CsCl-type nickel monoaluminide, uniaxial strain ε = -2% along [111]
functional: PET-OMAD-S (machine-learned potential)
mean atomic volume: 11.6 A^3/atom
experiment: unstrained NiAl (Pm-3m): volume 11.96 Å³/atom (diffraction)

carborundum (space group P6_3/mmc, #194)
functional: PBE+D3(BJ)
mean atomic volume: 8.3 A^3/atom
experiment: SiC (R3m): volume 10.34 Å³/atom (diffraction)